DFT results

RPBE run on B2NSb (space group No. 160) (remark: doubtful: it includes the strain energy of another functional's geometry) finished: formation energy per atom = 0.9 eV/atom
SCAN run on AlB2-type NbB2, +1% uniaxial deformation along [1-100] finished: volume = 9 Å³/atom
PET-OMAD-S (machine-learned potential) run on tetragonal PbTiO3 (space group P4mm) finished: volume = 13 Å³/atom [measured: volume = 12.68 Å³/atom (298 K, diffraction)]
DFT (r2SCAN) run on MnRuCo2Pt2Ni2 (space group No. 123), -2.4% (001) biaxial strain finished: magnetization M = 1.3 Bohr magnetons per atom
DFT (r2SCAN) run on beta-Sn (space group No. 141) finished: DOS within ~0.2 eV of E_F = 0.442 states/eV per atom, Fermi velocity averaged over the Fermi surface = 13.40 10⁵ m/s, direction-averaged Drude plasma frequency = 9.085 eV, free-carrier plasma energy in the ab plane = 9.341 eV, intraband plasma energy for polarisation parallel to the c axis = 8.552 eV, directionally averaged resistivity–mean free path product = 8.668 10⁻¹⁶ Ω m²
DFT (r2SCAN) run on HfZn2Ge (space group No. 123) finished: DOS within ~0.2 eV of E_F = 0.319 states/eV per atom, Fermi velocity averaged over the Fermi surface = 7.873 10⁵ m/s
DFT (PBE) run on NbSe2F (space group No. 123) (remark: doubtful: it includes the strain energy of another functional's geometry) finished: formation energy per atom = -1.2 eV/atom
hybrid DFT (HSE06) run on SnPtTe4, sheet finished: theoretical E_g (direct) = 0.943 eV
DFT (PBEsol) run on ordered Sn0.5Ge0.5N (space group No. 46), +1% (001) biaxial strain finished: longest Sn bond length in the first coordination shell = 2.261 Å, ε_zz (z normal to the (001) plane) = -0.447 %
DFT (LDA) run on WV3SeTe7 (space group Pm) (remark: doubtful: it includes the strain energy of another functional's geometry) finished: formation energy per atom = -0.3 eV/atom
DFT (r2SCAN) run on Pb3ZrHf2O9 (space group No. 8) (remark: doubtful) finished: average electron effective mass = 0.36 m0
DFT (PBEsol) run on TiSiC2 (space group No. 156), ordering with P3m1 symmetry, 38% of pairs unlike finished: directional harmonic mean hole mass ⟨1/m_h*⟩⁻¹ = 0.624 m0
PET-OMAD-S+D3(BJ) (machine-learned potential) run on ordered In0.25Ga0.75Se0.25S0.75 (space group No. 156) finished: Hill-averaged shear modulus G_H = 21.71 GPa, aggregate Young's modulus Y (VRH) = 55.08 GPa, elastic stiffness coefficient c11 = 97.40 GPa, elastic stiffness coefficient c12 = 32.27 GPa, elastic stiffness coefficient c13 = 15.47 GPa, elastic stiffness coefficient c33 = 55.21 GPa
DFT (PBEsol) run on Au2BiSbTe4 (space group No. 9) finished: theoretical band gap = 0.0 eV
SCAN run on ordered HgS0.8Se0.2 (space group No. 71) (remark: doubtful: it includes the strain energy of another functional's geometry) finished: formation energy per atom = 0.0 eV/atom
r2SCAN+rVV10 run on AlB2N3 (space group R32), at 1 GPa finished: theoretical E_g (direct) = 2.604 eV
PBE+D3(BJ) run on Sn2TaSe3Te3 (space group No. 156) finished: volume = 26 Å³/atom
PET-OMat-S (machine-learned potential) run on TiCoNiSi6 (space group No. 156), at 2.5 GPa finished: volume = 14 Å³/atom
DFT (r2SCAN) run on MoSn2 (space group I4/mmm) finished: lowest zone-centre optic mode frequency (negative when imaginary) = 149.9 cm⁻¹
DFT (PBE) run on bcc Ta, at 5 GPa finished: theoretical band gap = 0.0 eV [measured: Ta (Im-3m) at ambient pressure: band gap = 0 eV (a metal, no gap)]
DFT (r2SCAN) run on Ti2TaPd3Si3 (space group No. 38), under +1.5% shear between [010] and [100] finished: theoretical band gap = 0.0 eV
EAM (force field) run on FeCo2Ni4Cu (space group No. 25) finished: bulk elastic modulus = 164 GPa
DFT (PBEsol) run on Bi4AsO4I (space group No. 12), +0.75% uniaxial deformation along [100] finished: theoretical band gap = 0.0 eV
MACE-MPA-0 (machine-learned potential) run on L12 Pt3Zn (space group Pm-3m) finished: longitudinal wave velocity of the polycrystalline aggregate = 4.020 km/s, transverse sound velocity v_t of the polycrystalline aggregate = 1.913 km/s, Debye temperature from elastic constants = 259.0 K
LAK run on LaAl2ScO6 (space group No. 156) finished: directional harmonic mean hole mass ⟨1/m_h*⟩⁻¹ = 1.380 m0
DFT (r2SCAN) run on ordered PbS0.2Se0.8 (space group No. 71), +2.4% uniaxial deformation along [001] finished: unit-cell edge length a = 4.280 Å, length of lattice vector b = 6.135 Å, c = 22.23 Å, ρ_calc = 7.877 g cm⁻³, average nearest-neighbor distance ⟨d_NN⟩ = 3.053 Å, shortest S–neighbor distance in the first coordination shell = 3.019 Å
GW (G0W0 from LDA) run on Al3NP2 (space group No. 156), +3% (0001) biaxial strain finished: theoretical band gap = 0.9 eV
DFT (PBEsol) run on SrMgSe2 (space group No. 166) finished: lowest zone-centre optic mode frequency (negative when imaginary) = 115.8 cm⁻¹, average high-frequency dielectric constant = 6.153, directionally averaged long-wavelength refractive index = 2.480, optical birefringence (extraordinary minus ordinary) = 0.026
DFT (PBEsol) run on KSrCO3F (space group No. 187), -0.75% uniaxial deformation along [0001] finished: elastic strain energy = 0.406 meV atom⁻¹, uniaxial tensile stress (negative in compression) = -0.801 GPa
rev-vdW-DF2 run on NiCl2 (space group C2/m) (remark: not the ground state) finished: volume = 19 Å³/atom [measured: NiCl2 (R-3m): volume = 20.31 Å³/atom (diffraction)]
PBE+D3(BJ) run on 2H-TaS2 finished: volume = 18 Å³/atom [measured: volume = 19.18 Å³/atom (diffraction)]
EAM (force field) run on Fe3PtPd4Ni4 (space group No. 25), under +1.5% shear between [100] and [010] finished: elastic strain energy = 0.655 meV atom⁻¹, shear stress σ_s = 1.103 GPa